Calculated properties

formula; symmetry; system; theory; remark; heat of formation [eV/atom]; measured
NaBiS2; I41/amd, tetragonal; -; DFT (LDA); -; -0.84; -
Si6C5; C2/m, monoclinic; -; DFT-PBEsol; -; 0.56; -
ordered Ga0.2In0.8P0.8As0.2; R3m, rhombohedral; -; SevenNet-0 (machine-learned potential); -; -0.24; -
PbGe3Se2Te2; C2/m, monoclinic; -; DFT-PBEsol; -; -0.21; -
Sc3B5N8; C2, monoclinic; -; BLYP; doubtful: it includes the strain energy of another functional's geometry; -1.39; -
Sc2InN3; P4/mmm, tetragonal; -; PET-MAD-S 1.6 (machine-learned potential); -; -1.44; -
ZnMnTe2; R3m, rhombohedral; -; DFT-PBE; not the ground state; -0.27; -
Ta3RuC2; P63/mmc; -; revTPSS; doubtful: it includes the strain energy of another functional's geometry; -0.55; -
Ba4TiSnO8; C2/m; -; DFT (LDA); -; -3.05; -
Sr2MgTeO6; C2/m, monoclinic; -; DFT-PBEsol; -; -2.44; -
ordered Sc0.625Al0.375N; Pm, monoclinic; -; DFT-PBEsol; doubtful: it includes the strain energy of another functional's geometry; -1.77; -
HfVSi; F-43m, cubic; -; PET-OMat-S (machine-learned potential); -; 0.38; -
Sn2BiTaO6; Pmm2; -; rev-vdW-DF2; -; -1.83; -
Sr2InVO6; Fm-3m, cubic; -; DFT (LDA); -; -2.88; -
C15 HfCo2; Fd-3m, cubic; FM; DFT-PBEsol; doubtful: it includes the strain energy of another functional's geometry; -0.37; HfCo2 (Fd-3m): formation enthalpy = -118.2 kJ/mol (298 K, direct synthesis calorimetry)
PdSn4; Ccce, orthorhombic; -; DFT-PBE; doubtful: it includes the strain energy of another functional's geometry; -0.11; formation enthalpy = -135 kJ/mol